Simulation summary

## HfZrCN [P-6m2], (4+4) SL
r2SCAN results
remark: doubtful: it includes the strain energy of another functional's geometry
formation energy: -1.4 eV/atom

## Sb2SSeTe, sheet
r2SCAN+D3(BJ) results
remark: doubtful: it includes the strain energy of another functional's geometry
formation energy: -0.2 eV/atom

## Ga2PSb [R3m]
PW91 results
remark: doubtful: it includes the strain energy of another functional's geometry
formation energy: -0.2 eV/atom

## ZrSSe [I2_12_12_1]
MACE-MPA-0+D3(BJ) (machine-learned potential) results
remark: doubtful: it relaxed to a cell whose proportions differ from the given one's by over 8%
formation energy: -1.1 eV/atom

## TiCrN2 [P4/nmm], (2+2) SL
MACE-MPA-0 (machine-learned potential) results
remark: not the ground state
formation energy: -1.1 eV/atom

## cubic Laves phase HfCo2
PBEsol results
remark: doubtful: it includes the strain energy of another functional's geometry
formation energy: -0.4 eV/atom
lab value: formation enthalpy -118.2 kJ/mol (298 K, direct synthesis calorimetry)

## ordered InAl0.5Ga0.5O3 [R3], (2+2) SL
PW91 results
remark: doubtful: it includes the strain energy of another functional's geometry
formation energy: -2.0 eV/atom

## HfNbCN [P3m1]
LDA results
formation energy: -1.3 eV/atom

## ordered Hf0.5Zr0.5STe0.5Se0.5 [Pm], (2+2) SL
PBEsol results
remark: doubtful: it includes the strain energy of another functional's geometry
formation energy: -1.4 eV/atom

## AsSI [Pnma]
vdW-DF-cx results
formation energy: -0.6 eV/atom

## SrLaPd4Ge4 [P4/mmm], 1 + 1 superlattice
PBEsol results
remark: doubtful: it includes the strain energy of another functional's geometry
formation energy: -0.8 eV/atom

## TiGaAl2Sb4 [P-4m2]
rVV10 results
formation energy: 0.0 eV/atom

## MnAlSi [P4/nmm]
rSCAN results
remark: doubtful: it includes the strain energy of another functional's geometry
formation energy: -0.3 eV/atom

## cubic Laves phase SrPd2
PBEsol results
remark: doubtful: it includes the strain energy of another functional's geometry
formation energy: -0.6 eV/atom

## FeW [Pm-3m], (1+1) SL
RPBE results
remark: doubtful: it includes the strain energy of another functional's geometry
formation energy: 0.2 eV/atom

## ordered Ta0.5Nb0.5Se0.5S0.5Te [P3m1], (1+1) SL
rev-vdW-DF2 results
formation energy: -0.7 eV/atom

## ordered PtGe0.5Si0.5 [Pmn2_1]
LDA results
remark: doubtful: it includes the strain energy of another functional's geometry
formation energy: -0.6 eV/atom

## WMoS4 [P-6m2]
PBE+D3(BJ) results
formation energy: -1.0 eV/atom

## CoPt2Cu3 [P3m1]
MACE-MPA-0 (machine-learned potential) results
formation energy: 0.0 eV/atom

## ordered Ta0.5Nb0.5C [P-6m2]
PBE results
formation energy: -0.5 eV/atom

## ordered Mg0.5Cd0.5Cl2 [C2/m]
revPBE+D3(BJ) results
remark: doubtful: it includes the strain energy of another functional's geometry
formation energy: -1.6 eV/atom

## ZrWN2 [P-6m2]
revPBE results
remark: doubtful: it includes the strain energy of another functional's geometry
formation energy: -0.7 eV/atom

## TiNbCuRuAl4 [P-4m2], (2+2) SL
revPBE results
formation energy: -0.3 eV/atom

## ordered FeTe0.5Se0.5S [Pm], (1+1) SL
PBEsol results
formation energy: -0.4 eV/atom